Calculated properties

crystal  space group  case  theory  remark  volume per atom [Å³/atom]  experiment
BaAl₄  I4/mmm, No. 139  (001) plane strained biaxially by +4.5%  DFT-r2SCAN  -  25  -
InAl₂P₃  P3m1, No. 156  -1% uniaxial strain parallel to [11̄00]  DFT-PBE  -  22  -
GaSc₂N₃  P3̄m1, No. 164  -  PET-MAD-S 1.6+D3(BJ) (machine-learned potential)  -  11  -
Cu₂InGaS₄  I4̄, No. 82  (001) plane strained biaxially by -1.5%  MACE-MPA-0+D3(BJ) (machine-learned potential)  -  20  -
Sn₂GeC  Pmm2, No. 25  -  PBE+D3(BJ)  -  21  -
Na₂NbBiO₆  R3̄, No. 148  -  MACE-MPA-0 (machine-learned potential)  -  13  -
AuTe2I  Pmma  -3% biaxial strain in the (001) plane  LAK  -  33  unstrained AuTe2I (Pmma): volume 30.24 Å³/atom (diffraction)
In3GaN4  Cm  +1.2% biaxial strain in the (100) plane  SevenNet-l3i5+D3(BJ) (machine-learned potential)  -  15  -
HfAuGa  P6̄m2, No. 187  -  DFT-PBE  -  18  -
Y₂TaNbO₈  P2, No. 3  -  SevenNet-0 (machine-learned potential)  -  13  -
V₈CO  P4/mmm, No. 123  under 6 GPa  PET-OMAD-S (machine-learned potential)  -  12  -
La₂NiAl₈  P4/mmm, No. 123  -  SevenNet-0 (machine-learned potential)  -  20  -
Hf2AuAl3  R-3m  +2.4% biaxial strain in the (11-20) plane  vdW-DF-cx  -  18  -
InGaNAs  R3m, No. 160  +2% uniaxial strain parallel to [0001]  DFT-PBE  -  20  -
ordered Sc₀.₂₅Ga₀.₇₅N  P6̄m2, No. 187  under 1.5 GPa  GFN1-xTB (tight binding)  doubtful: it relaxed to a cell whose proportions differ from the given one's by over 8%  12  -
ordered HgSe₀.₇₅S₀.₂₅  P4̄3m, No. 215  (001) plane strained biaxially by +1.2%  DFT-PBEsol  -  28  -
ordered W₀.₈Mo₀.₂N  P6̄m2, No. 187  (0001) plane strained biaxially by +2%  DFT-PBE  -  11  -
HgCo₃Mn₄O₁₂  Im3̄, No. 204  -  PBE+U  -  10  -
BaCu2S2  I4/mmm  -1% uniaxial strain along [100]  PBE+D3  -  19  unstrained BaCu2S2 (Pnma): volume 19.67 Å³/atom (diffraction)
MgCuZn₄O₆  P3m1, No. 156  (0001) plane strained biaxially by +3%  DFT-PBE  -  13  -
Ni2In-type Co₂Ge  -  under 5 GPa  PET-MAD-S 1.6 (machine-learned potential)  -  11  -
HfVNb2N4  P2/m  -1.6% biaxial strain in the (100) plane  DFT-r2SCAN  -  10  -
InGa₂Bi₃  P3m1, No. 156  (0001) plane strained biaxially by +0.8%  SevenNet-l3i5 (machine-learned potential)  -  36  -
antiperovskite La₃InN  Pm3̄m, No. 221  (001) plane strained biaxially by -3%  DFT-r2SCAN  -  26  unstrained La3InN (Pm-3m): volume 26.96 Å³/atom (diffraction)
Lu₃ZrTe₄  Pm3̄m, No. 221  -  PET-OMAD-S (machine-learned potential)  -  26  -
cubic CsO₄Cl  -  (001) plane strained biaxially by +0.8%  DFT-PBE  -  22  unstrained CsO4Cl (F-43m): volume 21.01 Å³/atom (diffraction)
LiWO₂  R3̄m, No. 166  -  DFT-PBE  -  9  -
K₂AgF₄  Cmmm, No. 65  -  r²SCAN+D3(BJ)  doubtful: it relaxed to a cell whose proportions differ from the given one's by over 8%  18  K2AgF4 (Cmce): volume 17.95 Å³/atom (200 K, diffraction)
Cd₂Zn₃S₄Se  R3m, No. 160  under 1.5 GPa  DFT-PBEsol  -  22  -
orthorhombic Ag₃Sn  -  (010) plane strained biaxially by +1.5%  DFT-PBEsol  -  18  unstrained Ag3Sn (Pmmn): volume 18.49 Å³/atom (diffraction)
Ga₂Al₂SiO₈  Cm, No. 8  -  DFT-r2SCAN  -  10  -
HfCr₂N₃  I4/mmm, No. 139  -  LAK  -  10  -